First-principles data

NiAl5 (space group C2/m) (under biaxial strain of +4.5% in the (001) plane, other dimensions fixed) was studied in r²SCAN, where its average distance from each atom to its closest neighbor equals 2.744 Å, its shortest bond length from Ni to its first coordination sphere equals 2.741 Å and its longest center-to-vertex distance in the Ni coordination polyhedron equals 2.879 Å.
Within SCAN, InAuP2 (space group P-4m2) is found to have a density of states N(E) averaged over approximately EF ± 0.2 eV of 0.203 states/eV per atom and an average Fermi velocity of 6.689 10⁵ m/s.
Within SevenNet-0 (machine-learned potential), ordered Sn1.5Ge1.5N4 (space group R3) is found to have an atomic volume of 13.6 Å3/atom.
Within PBEsol, novgorodovaite (CaCH2O3Cl) (-1% isotropic strain within the (001) plane) is found to have a longest center-to-vertex distance in the O coordination polyhedron of 1.263 Å and an out-of-plane strain normal to (001) of 0.885 %.
Within r²SCAN, cubic perovskite LaScO3 (space group Pm-3m) (remark: doubtful: it includes the strain energy of another functional's geometry) is found to have a ΔEf of -3.68 eV atom⁻¹.
Within HSE06, ordered Sn0.5Ge0.25Si0.25O2 (space group Cmmm) (+3% isotropic strain within the (001) plane) is found to have a computed smallest direct gap of 2.525 eV.
In the lab, unstrained MoTe2 (P63/mmc) shows a volume of 24.96 Å³/atom (diffraction). Within LDA, MoTe2 (space group P21/m) (+2% isotropic strain within the (001) plane) is found to have an atomic volume of 25.1 Å3/atom.
InGaTe2 (space group R3m) was studied in PBE+D3(BJ) (remark: doubtful: the gap is so narrow that the bands may be crossed or inverted), where its computed smallest direct gap equals 0.066 eV.
Within CHGNet 0.3.0 (machine-learned potential), FePt2Cu (space group Pmmm) (+2% uniaxial deformation along [010]) is found to have a strain energy of 0.751 meV per atom and a σ (uniaxial, tension positive) of 0.924 GPa.
Li2CrO2 (space group P-3m1) was studied in revTPSS, where its density of states N(E) averaged over approximately EF ± 0.2 eV equals 0.271 states/eV per atom, its spin polarization near the Fermi level equals -50.29 % and its largest single-site spin moment (m_max) equals 1.940 μ_B.
WHfSe4 (space group P3m1) was studied in rSCAN, where its density of states N(E) averaged over approximately EF ± 0.2 eV equals 0.276 states/eV per atom.
Within PET-OMat-S (machine-learned potential), Mg2LaCo9 (space group R-3m) is found to have a bulk modulus B0 of 111 GPa.
Within PBEsol, ScTaO4 (space group P-4m2) (at p = 4.5 GPa) is found to have a lattice parameter along the a axis of 3.465 Å, a c-axis lattice parameter of 5.078 Å, a density of 7.896 g/cm³, an average distance from each atom to its closest neighbor of 2.011 Å, a shortest bond length from Ta to its first coordination sphere of 1.978 Å and a longest center-to-vertex distance in the Ta coordination polyhedron of 1.978 Å.
ordered Ta0.25Nb0.75P (space group C2) (-1.5% uniaxial deformation along [100]) was studied in rev-vdW-DF2, where its strain energy equals 4.320 meV per atom and its σ (uniaxial, tension positive) equals -5.884 GPa.
Within PBE, ordered Ta0.5Nb0.5O2 (space group Cmmm) (at p = 4 GPa) is found to have a computed band gap of 0.00 eV.
ordered Mg0.5Hg0.5Te5 (space group C2/m) was studied in MACE-MPA-0 (machine-learned potential), where its atomic volume equals 34.1 Å3/atom.
TiSiC2 (space group P63mc) was studied in PBEsol, where its lattice parameter along the a axis equals 3.222 Å, its c-axis lattice parameter equals 10.27 Å, its density equals 3.595 g/cm³ and its average distance from each atom to its closest neighbor equals 1.912 Å.
CuCoP (space group P-62m) was studied in r²SCAN+rVV10, where its density of states N(E) averaged over approximately EF ± 0.2 eV equals 0.675 states/eV per atom.
LiBiI4 (space group Imma) (+0.5% isotropic strain within the (001) plane) was studied in PBE, where its strain energy equals 0.079 meV per atom and its average in-plane stress (tensile positive) equals 0.081 GPa.
Within EAM (force field), Ta2W2Mo (space group Fmm2) (under uniaxial strain of -2.4% in the [001] direction, other dimensions fixed) is found to have a strain energy of 12.34 meV per atom and a σ (uniaxial, tension positive) of -10.14 GPa.
SrMg (space group Pm-3m) was studied in PBE+D3, where its density of states N(E) averaged over approximately EF ± 0.2 eV equals 0.823 states/eV per atom and its average Fermi velocity equals 5.527 10⁵ m/s.
cubic perovskite SrMoO3 was studied in PBE, where its atomic volume equals 12.8 Å3/atom.
GeSi5N8 (space group I-4) was studied in r²SCAN (remark: doubtful: it includes the strain energy of another functional's geometry), where its ΔEf equals -0.99 eV atom⁻¹.
Within HSE06@PBE, LiTaTeO6 (space group Imma) (fixed LiBiTeO6 cell) is found to have a computed smallest direct gap of 4.530 eV.
Within MACE-MPA-0+D3(BJ) (machine-learned potential), anti-Ruddlesden-Popper Ba4Sb2O (space group I4/mmm) is found to have a lowest q = 0 optical phonon frequency ν_opt (minus sign if imaginary) of -53.78 cm^-1.
LaVO2S (space group P4/mmm) was studied in RPBE (remark: not the ground state), where its density of states N(E) averaged over approximately EF ± 0.2 eV equals 0.544 states/eV per atom, its spin polarization near the Fermi level equals 55.55 % and its largest single-site spin moment (m_max) equals 1.168 μ_B.
Co2PtNi2 (space group R-3m) was studied in EAM (force field), where its lowest q = 0 optical phonon frequency ν_opt (minus sign if imaginary) equals 57.93 cm^-1.
ordered Sn0.25Ge0.25Si0.5O2 (space group P3) (at p = 8 GPa) was studied in PBE, where its me* equals 0.49 m_e.
ZrZnP (space group P-62m) (+2.4% uniaxial deformation along [0001]) was studied in PBEsol, where its atomic volume equals 15.7 Å3/atom.
Ga2NCl (space group P-6m2) was studied in rev-vdW-DF2, where its atomic volume equals 20.4 Å3/atom.
Li2ZnCdP2 (space group P-4m2) (-2% uniaxial strain along [100]) was studied in CHGNet 0.3.0 (machine-learned potential) (remark: without LO-TO splitting), where its highest optical phonon frequency at Γ equals 315 cm^-1.
ordered Sn0.5Si0.5O2 (space group P63mc) was studied in rSCAN (remark: doubtful: it includes the strain energy of another functional's geometry), where its ΔEf equals -2.21 eV atom⁻¹.